First-principles data

In the lab, CuGaSe2 (I-42d) shows a band gap of 1.6 eV.
Q: What does GLLB-SC give for chalcopyrite CuGaSe₂ (I4̄2d)?
A: The calculated band gap is 1.05 eV.

Q: What does PBEsol give for SnGe7C2 (I-4m2)?
A: The density of states within about 0.2 eV of the Fermi level is 0.150 states/eV per atom.

Q: What does PBEsol give for Pb₅SnSe₆ (P3̄m1) (under biaxial strain of +3% in the (112̄0) plane, other dimensions fixed) (remark: doubtful: two programs disagree under PBEsol)?
A: The energy relative to the unstrained cell is 18.03 meV/atom.

In the lab, unstrained PtNi3 (Cu3Au type, Pm-3m) shows a saturation moment per atom of 0.415 μB (0 K, ordered state).
Task: estimate the r2SCAN result for Cu3Au-type PtNi₃ (under biaxial strain of +2% in the (111) plane, other dimensions fixed).
Answer: net moment 0.72 μB per atom

Task: estimate the r²SCAN+rVV10 result for RuP₄ (C222₁).
Answer: hole mass (harmonic mean over directions) 0.378 m_e

Task: estimate the HSE06 result for RuCo₅ (Cmmm) (remark: doubtful: it relaxed to a cell whose proportions differ from the given one's by over 8%).
Answer: calculated band gap 0.00 eV

Task: estimate the HSE06+D3(BJ) result for C₃H₅NSe₂ (P1̄).
Answer: volume 12.7 Å³ per atom

Task: estimate the r2SCAN result for Ge5SnS5Se (P3m1) (remark: doubtful: it includes the strain energy of another functional's geometry).
Answer: energy of formation -0.21 eV per atom

Task: estimate the MACE-MPA-0 (machine-learned potential) result for FePd3Cu (Cmcm).
Answer: shear modulus (Hill average) 61.58 GPa, Young's modulus (Hill average) 164.0 GPa, Poisson's ratio (Hill average) 0.332, longitudinal speed of sound in a polycrystal 4.881 km/s, transverse speed of sound in a polycrystal 2.450 km/s and elastic Debye temperature 337.8 K

Q: What does MS2 give for Hg₂Al₂SeTe₃ (C2)?
A: The density of states within about 0.2 eV of the Fermi level is 0.412 states/eV per atom.

Task: estimate the PBEsol+U result for BaPdO₃ (P6₃/mmc).
Answer: hole mass (harmonic mean over directions) 2.905 m_e

Task: estimate the PBEsol result for Al₅As₃Se₃ (Pmm2) (P = 0.5 GPa).
Answer: volume 23.7 Å³ per atom

Q: What does LDA give for NiAgPd₂In₂ (P3m1)?
A: The density of states within about 0.2 eV of the Fermi level is 0.449 states/eV per atom.

Task: estimate the r2SCAN result for NiMn₂NbO₆ (P1).
Answer: hole mass (harmonic mean over directions) 3.193 m_e, shear modulus (Hill average) 65.68 GPa, Young's modulus (Hill average) 174.7 GPa, largest spin moment on one atom 4.187 μB, Poisson's ratio (Hill average) 0.330 and longitudinal speed of sound in a polycrystal 6.851 km/s

Task: estimate the EAM (force field) result for Pt₂NiCu₉ (Cmmm) (under biaxial strain of +4.5% in the (001) plane, other dimensions fixed).
Answer: energy relative to the unstrained cell 35.90 meV/atom and mean in-plane stress, positive in tension 8.953 GPa

Q: What does r2SCAN give for Mg₂ZrTiO₆ (R3) (+3% isotropic strain within the (112̄0) plane)?
A: The calculated band gap is 3.93 eV.

Q: What does SG4 give for ZrHf3Si3Ge (Pm)?
A: The calculated band gap is 0.00 eV.

In experiments on unstrained Ag3PS4 (Pmn21), the optical gap is 2.43 eV (at room temperature, by diffuse reflectance).
Task: estimate the evGW@r²SCAN result for Ag3PS4 (I-42m) (-2% biaxial strain in the (001) plane).
Answer: calculated smallest direct gap 2.746 eV

Q: What does r2SCAN give for Hf₂ZrCo₃ (P4/mmm) (remark: doubtful)?
A: The volume is 16.1 Å³ per atom.

Task: estimate the LDA result for Al₄SnSiTe₂ (I4̄) (+2% isotropic strain within the (001) plane).
Answer: calculated band gap 0.88 eV

Task: estimate the r2SCAN result for HgMn₃Se₃Te (P3m1) (ferromagnetic order).
Answer: largest spin moment on one atom 4.568 μB

Q: What does LDA give for TaMoCr₂C₂ (Pm)?
A: The volume is 11.1 Å³ per atom.

Task: estimate the HSE12 result for FeAs3O7 (C2221) (remark: not the ground state).
Answer: largest spin moment on one atom 1.098 μB

Q: What does MEAM (force field) give for AlNi (C2/m) (-3% isotropic strain within the (001) plane) (remark: doubtful: it relaxed to a cell whose proportions differ from the given one's by over 8%)?
A: The energy relative to the unstrained cell is 21.29 meV/atom and the mean in-plane stress, positive in tension is -9.098 GPa.